Simulation summary

DFT (r2SCAN) predicts that the (10-10) surface of YSc2Al6 (P6/mmm) (20.1 Å film) has a WF of 4.38 eV.
hybrid DFT (HSE06) gives Pd5InSe (P4/mmm) a density of states within about 0.4 eV of the Fermi energy of 0.315 states/eV per atom.
r²SCANh predicts that a P atom occupying a Mo lattice site (P_Mo) in scheelite-type BaMoO4 (No. 88) (1 in 4) has a calculated widest band gap in the vicinity of the Fermi level of 3.790 eV, a calculated HOMO-LUMO energy gap ΔEHL of 0.912 eV, a net μ_spin per cell of 1 Bohr magnetons and a maximum site-projected spin moment of 0.225 Bohr magnetons. As measured, undoped BaMoO4 (scheelite, I41/a) has an optical gap of 4.47 eV (powder, ball-milled 30 min at 850 rpm, crystallite size 27 nm, UV-Vis absorption).
r²SCAN+SOC gives Be substituting for Sn in L12 Pt3Sn (Pm-3m) (1 in 8) a substitution energy E_sub of 0.39 eV.
hybrid DFT (HSE06) gives monoclinic PtPd5(100) (No. 12) (4.5 Å film) (remark: doubtful: it includes the strain energy of another functional's geometry) a γ_surf of 1.39 J/m2.
optB86b-vdW+U gives neutral interstitial H (H_i) in bixbyite Mn2O3 (No. 206) (40-atom cell) a net μ_spin per cell of 63 Bohr magnetons and a maximum site-projected spin moment of 4.029 Bohr magnetons.
HSE12s predicts that cubic Ra2TlTaO6(110) (No. 225) (12.0 Å film) has a calculated E_gap of 2.15 eV.
DFT (r2SCAN) gives an Ag atom occupying a Cu lattice site (Ag_Cu) in tetragonal BaYCuNiO5 (No. 99) (1 in 4) a unit-cell edge length a of 3.868 angstrom, a unit cell dimension c of 7.527 angstrom, a doped-site bond distance d_avg, averaged over the 5 nearest neighbours of 2.107 angstrom and a volumetric strain based on volume per atom of 3.033 %.
DFT (r2SCAN) predicts that AgIn2AsSe2 (I-4m2) (remark: doubtful: the gap is so narrow that the bands may be crossed or inverted) has a calculated E_gap of 0.06 eV.
BEEF-vdW predicts that cubic Fr3Bi(110) (No. 225) (13.3 Å film) (remark: doubtful: it includes the strain energy of another functional's geometry) has a γ_surf of 0.10 J/m2.
hybrid DFT (HSE06) gives cubic ZrCuGa(110) (No. 216) (6.3 Å film) a WF of 4.03 eV.
DFT (r2SCAN) predicts that monoclinic TlFeS2 (No. 12) (remark: not the ground state; doubtful) has a volume of 22.1 Å^3/atom. Experiment gives TlFeS2 (C2/m) a volume of 23.69 Å³/atom (diffraction).
DFT (PBEsol) predicts that tetragonal MnFeCoNi(100) (No. 119) (6.9 Å film) (remark: doubtful) has a calculated E_gap of 0.00 eV.
hybrid DFT (HSE06) predicts that hexagonal La3Au2Ag3(10-10) (No. 189) (12.9 Å film) has a calculated E_gap of 0.00 eV.
optB88-vdW predicts that cubic MgZrPdCu(110) (No. 216) (9.1 Å film) (remark: doubtful: it includes the strain energy of another functional's geometry) has a γ_surf of 1.48 J/m2.
r²SCAN+SOC predicts that monoclinic Ca2GaAl2 (No. 12) (remark: doubtful: it includes the strain energy of another functional's geometry) has an enthalpy of formation of -0.39 eV per atom.
hybrid DFT (HSE06) predicts that Se substituting for Te in Ti3Te (P1) (1 in 8) has a substitution energy E_sub of -0.98 eV.
r²SCAN+D3(BJ) predicts that Cu substituting for S (site 1 of 3) in ZrS3 (P21/m) (1 in 24) has a unit-cell edge length a of 5.032 angstrom, a b-axis length of 3.635 angstrom, a unit cell dimension c of 9.007 angstrom, an average distance from the impurity site to its closest neighbour of 2.247 angstrom and a volumetric strain based on volume per atom of -2.335 %.
DFT (r2SCAN) predicts that monoclinic Hf2FeCo4Ni2 (No. 5) has an average nearest-neighbor distance around Co (CN = 8) of 2.499 angstrom and an average nearest-neighbor distance around Ni (CN = 8) of 2.554 angstrom.
DFT (r2SCAN) predicts that a neutral Mg vacancy (next to 1 Ir, 3 Mg and 12 Zn) in Mg3IrZn8 (Cm) (36-atom cell) has a density of states within about 0.4 eV of the Fermi energy of 0.201 states/eV per atom.
WC gives a Ga atom occupying a Sb lattice site (Ga_Sb) in hexagonal La5Sb3 (No. 193) (1 in 12) a density of states within about 0.4 eV of the Fermi energy of 1.062 states/eV per atom.
SCAN+rVV10 gives a B atom occupying a C lattice site (B_C) in hexagonal LaCo3CuC (No. 191) (1 in 6) a density of states within about 0.4 eV of the Fermi energy of 0.712 states/eV per atom.
DFT (LDA) gives A15 V3Au (Pm-3n) a density of states within about 0.4 eV of the Fermi energy of 1.404 states/eV per atom.
MACE-MPA-0 (machine-learned potential) predicts that a neutral Se monovacancy (V_Se) in cubic MgIn2Se4 (No. 227) (28-atom cell, from the pure elements) has a formation energy of 2.08 eV.